Simulation summary

rhombohedral Ba<sub>2</sub>BiTaO<sub>6</sub>, under biaxial strain of +2.4% in the (10-10) plane by PBEsol (remark: doubtful: the cells may differ in a second way, such as a distortion that only some of them made, so their differences needn't come from the stated change) → strain energy 6.140 meV per atom, mean in-plane stress σ<sub>∥</sub> (positive = tensile) 3.822 GPa
NbHg<sub>6</sub> (Fm-3m) by WC → density of states N(E) averaged over approximately E<sub>F</sub> ± 0.2 eV 0.890 states/eV per atom
SiO<sub>2</sub> (silicon dioxide) (P2<sub>1</sub>2<sub>1</sub>2<sub>1</sub>), under biaxial strain of +0.75% in the (100) plane by PBE → V/N 15.5 Å^3/atom; vs experiment: unstrained SiO2 (P212121): volume = 15.57 Å³/atom (diffraction)
Bi<sub>2</sub>CrIrO<sub>6</sub> (P4mm) by PBEsol (remark: doubtful) → density of states N(E) averaged over approximately E<sub>F</sub> ± 0.2 eV 0.155 states/eV per atom, spin polarization P close to the Fermi level 68.20 %
Mg<sub>7</sub>V (I4/mmm), under biaxial strain of +2.4% in the (110) plane by LDA → density of states N(E) averaged over approximately E<sub>F</sub> ± 0.4 eV 0.521 states/eV per atom, largest local spin magnetic moment μ<sub>spin</sub> 3.347 μ_B
InAlPAs (Pmm2), at 1.5 GPa by PET-OMat-S+D3(BJ) (machine-learned potential) → V/N 23.5 Å^3/atom
SnBiSbTe<sub>4</sub> (R3m) by rev-vdW-DF2 → lattice parameter along the a axis 4.407 Å, lattice constant c 41.60 Å, mass density 6.835 g/cm3, average nearest-neighbor distance 3.105 Å
MgLaYO4 (I4mm), at 2 GPa by r2SCAN → theoretical energy band gap 3.23 eV
zinc-blende AlAs (F-43m), -0.8% biaxial strain in the (110) plane by RPBE → hole effective mass m<sub>h</sub>* harmonically averaged over directions 0.226 m_0, strain energy 1.415 meV per atom, mean in-plane stress σ<sub>∥</sub> (positive = tensile) -1.156 GPa
MnCoNi2 (Pmmm), -3% uniaxial strain along [100], other dimensions held by PBEsol → average nearest-neighbor distance 2.388 Å, shortest center-to-vertex distance in the Co coordination polyhedron 2.388 Å, maximum first-shell Co–neighbour separation r<sub>max</sub> 2.470 Å
Nb<sub>3</sub>Ta<sub>3</sub>PtAl (R3), under biaxial strain of +0.75% in the (0001) plane by PBEsol → V/N 17.1 Å^3/atom
SiC (P3m1), -1.2% biaxial strain in the (10-10) plane by PBEsol → strain energy 5.416 meV per atom, mean in-plane stress σ<sub>∥</sub> (positive = tensile) -6.859 GPa
Bi2Se3, sheet by r2SCAN+D3(BJ) → valence band maximum below the vacuum level 5.81 eV
BaS (Fm-3m), on the lattice of PbS by PBEsol (remark: without LO-TO splitting) → top zone-centre optical mode 214 cm⁻¹; vs experiment: unstrained BaS (NaCl type, Fm-3m): zone-centre TO phonon = 158 cm⁻¹
W<sub>4</sub>GaS<sub>8</sub> (F-43m), under biaxial strain of +1.5% in the (001) plane, other dimensions fixed by GFN1-xTB (tight binding) → strain energy 2.634 meV per atom, mean in-plane stress σ<sub>∥</sub> (positive = tensile) 2.800 GPa
BaCaHfZrO<sub>6</sub> (F-43m) by WC (remark: doubtful: it includes the strain energy of another functional's geometry) → formation energy from the elements -3.54 eV/atom